Simulation summary

At the r2SCAN with the coupling to phonons level, Mg5Pr (space group P6/mmm) shows a linear specific heat coefficient at the r2SCAN level of 14.53 mJ/(mol K²).
At the r2SCAN+rVV10, from the Fermi surface level, PdAsSe (space group P2_13) shows a direction-averaged plasma frequency of 3.61 eV.
At the r2SCAN level, SrAs2O6 (space group P-31m) shows a rigidity modulus of 66 GPa and a Young's modulus of 168 GPa.
According to harmonic phonons (r2SCAN+U, with PBEsol+U's Born charges), V2HfO6 (space group Pbcn) (element: O) has a lowest ω_opt(Γ) (r2SCAN+U, < 0 if imaginary) of 76 1/cm, a r2SCAN+U maximum zone-center phonon frequency without the nonanalytic correction of 824 1/cm, a minimum phonon frequency over cell-doubling q-points calculated with r2SCAN+U (negative values indicate imaginary modes) of 46 1/cm, a lowest phonon frequency ω_min in r2SCAN+U (negative if imaginary, otherwise set to 0) of 0 1/cm, a highest r2SCAN+U phonon frequency of 825 1/cm and an average phonon frequency (r2SCAN+U) of 391 1/cm.
According to HSE06, chalcopyrite ZnGeP2 (space group I-42d) (temperature: 300, grain: 20) has a lattice thermal conductivity along the most conductive direction at 300 K from the Boltzmann transport equation with HSE06 of 42.05 W/mK, a mean lattice contribution to the thermal conductivity at 300 K with all elements monoisotopic (Boltzmann equation, HSE06) of 43.86 W/mK, a relative contribution of four-phonon processes to the scattering of heat-carrying modes at 300 K, from the Boltzmann transport equation with HSE06 of 8.5 %, a phonon MFP at 50% of cumulative κ_L at 300 K from the HSE06 Boltzmann transport equation of 515.2 nm, a lattice thermal conductivity κ_a at 300 K (Boltzmann transport, HSE06 hybrid functional) of 40.13 W/mK and a b-axis lattice thermal conductivity at 300 K (HSE06, phonon BTE) of 40.13 W/mK. In experiments on it, the thermal conductivity is 35 W/(m K) (single crystal, in the basal plane).
At the r2SCAN level, α-B (space group R-3m) shows a mean atomic volume of 7.2 A^3/atom. Measurements on B (R-3m) find a volume of 7.32 Å³/atom (diffraction).
At the r2SCAN level, Ru2FeTa3 (space group Cmmm) shows a rigidity modulus of 87 GPa and a Young's modulus of 234 GPa.
At the r2SCAN level, Sn5Rh3Y2 (space group Cmc2_1) shows a rigidity modulus of 45 GPa and a Young's modulus of 119 GPa.